First-principles data

Al$_2$Cu$_4$MnMg in P4/mmm, No. 123; GGA-PBEsol (remark: not the ground state); net magnetization 0.00 μ_B/atom
Fe$_2$ZnSe$_4$ in C2/m, No. 12; GGA-PBEsol; net magnetization 0.28 μ_B/atom
FeMn in P6mm, No. 183; rev-vdW-DF2; net magnetization 2.70 μ_B/atom
NbTi$_2$VO$_8$ in Cmm2, No. 35, using the VHf$_2$NbO$_8$ cell parameters; GGA-PBEsol; net magnetization 0.17 μ_B/atom
Mg$_2$Co$_5$Fe in I4/mmm, No. 139; GGA-PBEsol; net magnetization 1.15 μ_B/atom
NpSb in Fm-3m; MS-PBEl; net magnetization 1.97 μ_B/atom
Pt$_9$MnHf$_2$ in P4/mmm, No. 123, opposite spins on successive (110) layers; r²SCAN; net magnetization 0.00 μ_B/atom
CoMn$_2$Si in I4/mmm, No. 139; GGA-PBEsol (remark: doubtful); net magnetization 0.75 μ_B/atom
PdCo in R$\bar{3}$m, No. 166, external pressure of 6 GPa; GGA-PBEsol; net magnetization 1.07 μ_B/atom [observed: PdCo (alloy, Fm-3m) at ambient pressure: saturation moment per atom 1.165 μB (magnetic induction)]
SnMnAgSe$_4$ in Imma, No. 74; r²SCAN; net magnetization 0.56 μ_B/atom
NiFe$_2$Cs$_3$F$_9$ in C2, No. 5; PBE+U; net magnetization 0.13 μ_B/atom
PtFeTaTi in F$\bar{4}$3m, No. 216; LDA; net magnetization 0.27 μ_B/atom
MnCu$_2$F$_6$ in C2/m, No. 12; vdW-DF-C09; net magnetization 0.33 μ_B/atom
Co3Ni in P4/mmm; HSE; net magnetization 1.59 μ_B/atom
Co$_4$Ir$_3$ in Immm, No. 71, external pressure of 9 GPa; GGA-PBEsol (remark: doubtful); net magnetization 0.51 μ_B/atom
NiIrFeV in Pmmm, No. 47, +1% (001) biaxial strain; LDA (remark: doubtful); net magnetization 0.40 μ_B/atom